Computed values

compound  symmetry  case  method  remark  mean atomic volume [Å³ per atom]  experiment
trigonal ordered CdS0.5Se0.5  P3m1  +0.5% uniaxial strain along [0001]  PBEsol  -  26.3  -
tetragonal BiCl2PrTe2  P4mm  -  SevenNet-0+D3(BJ) (machine-learned potential)  -  28.0  -
Pt2NiAg2Cu7  Pmm2  -  SevenNet-l3i5 (machine-learned potential)  -  13.5  -
tetragonal lutetium orthotantalate  P-4m2  -  r2SCAN  -  11.1  LuTaO4 (P2/c): volume 11.92 Å³/atom (diffraction)
orthorhombic Al2LaPrSi2  Imm2  -  PET-OMat-S (machine-learned potential)  -  22.5  -
monoclinic CaMn2O4  C2/c  -  PBE  -  11.8  CaMn2O4 (Pbcm): volume 10.84 Å³/atom (280 K, diffraction)
tetragonal O9SnSr3Ti2  P4/mmm  -  r2SCAN  -  12.5  -
trigonal CNNbV  P3m1  -1.5% biaxial strain in the (0001) plane  r2SCAN  -  9.6  -
rhombohedral GeSc2Se2Te2  R-3m  at 4 GPa  LDA  -  24.2  -
trigonal C2SiTi  P3m1  -  PBEsol  -  11.1  -
wurtzite carborundum  -  started as wurtzite  PET-OMat-S (machine-learned potential)  -  10.5  volume 10.34 Å³/atom (diffraction)
monoclinic La4O9Y2  C2/m  -1.5% biaxial strain in the (100) plane  MACE-MPA-0+D3(BJ) (machine-learned potential)  -  15.1  -
cubic Sb4Y2Zn3  P-43m  at 1 GPa  SevenNet-l3i5 (machine-learned potential)  -  32.3  -
anatase-type tin(IV) oxide  I4_1/amd  -1.2% biaxial strain in the (001) plane  PBEsol  -  13.7  unstrained SnO2 (P42/mnm): volume 11.92 Å³/atom (diffraction)
orthorhombic HfNTi  Cmmm  -  PBEsol  -  13.5  -
orthorhombic Cd2Te3Zn  Cmc2_1  -1% biaxial strain in the (010) plane  PBEsol  -  31.7  -
rhombohedral Fe5NiO8  R-3m  -0.5% biaxial strain in the (0001) plane  PBE  not the ground state  10.7  -
tetragonal Au3Li  I4/mmm  -  SevenNet-l3i5 (machine-learned potential)  -  17.0  Au3Li (Pm-3m): volume 15.68 Å³/atom (diffraction)
B2 HfPd  -  -  r2SCAN  -  18.0  -
Mn2CoNi  Fm-3m  at 6 GPa  PBEsol  -  11.3  -
rock-salt germanium(II) selenide  -  -  PET-OMAD-S (machine-learned potential)  -  21.5  GeSe (Pnma): volume 22.57 Å³/atom (diffraction)
tetragonal FeO7Sr3V  I4mm  -  PBE+U  -  13.2  -
cubic Nb3Sb  Pm-3n  -  rev-vdW-DF2  -  18.5  volume 18.24 Å³/atom (diffraction)
hexagonal Al3Cu3Ni2  P-6m2  -  PBE  -  13.4  -